## tetragonal Nb5Al3 (I4/mcm), (101) surface plane, film thickness 4.5 Å
HSE06 results
theoretical energy band gap: 0.0 eV

## cubic Zn3PbS4 (Pm-3m)
HSE06 results
theoretical energy band gap: 0.0 eV

## monoclinic Sc2AlInN4 (Pm)
DD-r2SCANH results
theoretical energy band gap: 3.9 eV

## hexagonal MgNi6Ge6 (P6/mmm), (10-11) surface plane, film thickness 11.4 Å
HSE06 results
theoretical energy band gap: 0.0 eV

## monoclinic ordered Mo0.25W0.75Rh2 (Cm)
HSE06 results
theoretical energy band gap: 0.0 eV

## LaBrI2 (Cmcm), sheet, 2 layers
r2SCAN+D3(BJ) results
theoretical energy band gap: 2.8 eV

## hexagonal Zr2VFe3 (P63/mmc)
GGA-PBEsol results
theoretical energy band gap: 0.0 eV

## tetragonal B3N2P (I-4m2), (100) surface plane, film thickness 8.3 Å
rev-vdW-DF2 results
theoretical energy band gap: 0.2 eV

## rhombohedral TiMo4 (R-3m)
rev-vdW-DF2 results
theoretical energy band gap: 0.0 eV

## cubic La3LuAl4O12 (Im-3m)
GGA-PBEsol results
theoretical energy band gap: 3.3 eV

## orthorhombic MnFe2Ga (Immm), (100) surface plane, film thickness 8.8 Å
GGA-PBEsol results
theoretical energy band gap: 0.0 eV

## Ga2Te5 (Cmc21)
SCAN results
theoretical energy band gap: 0.9 eV
experiment: Ga2Te5 (I4/m): smallest direct gap 1.36 eV (film, optical absorption corrected for scattering)

## monoclinic ruthenium diselenide (C2/m)
r2SCAN+rVV10 results
theoretical energy band gap: 0.4 eV
experiment: RuSe2 (Pa-3): band gap 0.9 eV

## orthorhombic KInS (Cmcm), (001) surface plane, film thickness 9.0 Å
LDA results
theoretical energy band gap: 1.2 eV

## RuNi2Cu (P-6m2), (11-20) surface, 5.1 Å film
HSE06 results
theoretical energy band gap: 0.0 eV

## monoclinic Ca3Ir2B (C2/c)
HSE06 results
theoretical energy band gap: 0.0 eV